Calculated properties

- UFeSi₂ (Pbcm, #57): r²SCAN mass per unit volume 9.01 g/cm^3, atomisation energy per atom 5.30 eV/atom, total density of states (TDOS) at EF 0.13 per eV per atom
- YZn₃N₃ (R3m, #160): HSE magnetic moment per atom 0.00 Bohr magnetons per atom
- Ba₂TbNbO₆ (I4/m, #87): r²SCAN (remark: 4f moments left out) magnetic moment per atom 0.00 Bohr magnetons per atom
- PbFeO4 (P2/c): r2SCAN+U mass per unit volume 7.84 g/cm^3, decomposition energy (negative if stable) 118 meV/atom
- Co3ZnN (Pm-3m), double counting: fixed, kelvin: 600: PBEsol+DMFT at 600 K with a fixed double counting, paramagnetic paramagnetic DMFT band gap 0.0 eV, m*/m_DFT from DMFT 2.2, DMFT Sommerfeld coefficient Cel/T per formula unit 39.2 mJ/(mol K²), max. long-lived local moment mz (DMFT, PM phase) 0.6 μB, largest DMFT instantaneous on-site magnetic moment (z component) 1.51 μB
- CaPb₂TeO₆ (P2₁/c, #14): r²SCAN formation energy per atom -1.72 eV/atom
- Rb₂AlTi₂BO₈ (P3, #143): r²SCAN magnetic moment per atom 0.00 Bohr magnetons per atom
- PaF₅ (I4/m, #87): r2SCAN+rVV10 formation energy per atom -3.98 eV/atom
- Ni₅V₂O₁₀F₂ (P1̄, #2): r2SCAN+rVV10 magnetic moment per atom 0.00 Bohr magnetons per atom
- MoB3P5 (P3m1), compare: mixture: PBEsol against the same mixture energy above the competing phase assemblage at the GGA-PBEsol level 51 meV/atom
- Sr₂Bi₂Sn₃I₁₀ (R3m, #160): r2SCAN+rVV10 magnetic moment per atom 0.00 Bohr magnetons per atom
- Cr₃OsB₂ (Cm, #8): r²SCAN magnetic moment per atom 0.32 Bohr magnetons per atom
- NaMnF₄ (P2/c, #13): r2SCAN+U+rVV10 (remark: the magnetic order is undecided) magnetic moment per atom 0.67 Bohr magnetons per atom
- double perovskite Ba2MgWO6 (Fm-3m): r2SCAN+U mass per unit volume 7.19 g/cm^3, decomposition energy (negative if stable) -54 meV/atom
- RbLaF₄ (I4₁/amd, #141): GGA-PBEsol volume 17.8 A^3/atom; vs expt.: RbLaF4 (Pnma): volume = 16.84 Å³/atom (295 K, diffraction)
- ZnAl₃TiN₅ (P6₃mc, #186): r²SCAN formation energy per atom -1.38 eV/atom
- clinoenstatite (MgSiO₃) (P2₁/c, #14): r2SCAN0 formation energy per atom -3.13 eV/atom; vs expt.: formation enthalpy = -1545 kJ/mol (298.15 K, critically selected from calorimetric and equilibrium data)
- Li₃InBr₆ (C2/c, #15): r2SCAN+rVV10 mass per unit volume 4.16 g/cm^3, decomposition energy (negative if stable) 3 meV/atom, atomisation energy per atom 3.08 eV/atom
- Ba₂Cd(BO₃)₂ (R3̄m, #166): HSE calculated lowest direct bandgap 4.96 eV, mass per unit volume 5.57 g/cm^3, decomposition energy (negative if stable) 10 meV/atom
- Mn₂MoF₇ (C2, #5): r2SCAN+U volume 13.8 A^3/atom
- CoHfN (P4/nmm, #129): r²SCAN shear modulus of elasticity 148 GPa, Young modulus 368 GPa
- HfMnFe₄ (F4̄3m, #216): r²SCAN formation energy per atom -0.13 eV/atom
- filled skutterudite CeFe4P12 (Im-3): r²SCAN magnetic moment per atom 0.00 Bohr magnetons per atom
- Ni₃FeO₄ (Cmmm, #65), transition: Néel: r2SCAN+U fit to orders, mean field MFA antiferromagnetic transition temperature T_N by energy-mapping analysis 455 K
- RbLiBeF₄ (Pna2₁, #33): r²SCAN mass per unit volume 2.96 g/cm^3, decomposition energy (negative if stable) -2 meV/atom, atomisation energy per atom 4.71 eV/atom
- CsSbO2 (C2/c): G0W0 with spin-orbit coupling calculated band gap 4.34 eV
- Pa₂UBi (P4/mmm, #123): r²SCAN mass per unit volume 15.10 g/cm^3, decomposition energy (negative if stable) 158 meV/atom, atomisation energy per atom 5.19 eV/atom, total density of states (TDOS) at EF 1.22 per eV per atom
- Y₂ZnTlBi (R3m, #160): r²SCAN formation energy per atom -0.62 eV/atom
- Ba₂BiCoO₆ (I4/mmm, #139), transition: Néel: r2SCAN+U fit to orders, Monte Carlo Néel temperature from energy mapping 130 K
- SrMnO₂ (P2₁/m, #11): r2SCAN+U formation energy per atom -2.44 eV/atom
- CsRb₃Cl₄ (Im3̄m, #229): PBE0 magnetic moment per atom 0.00 Bohr magnetons per atom
- Be₂Ti₂ON₂ (R3̄m, #166): r2SCAN+rVV10 mass per unit volume 4.60 g/cm^3, decomposition energy (negative if stable) 393 meV/atom, atomisation energy per atom 5.94 eV/atom, total density of states (TDOS) at EF 0.32 per eV per atom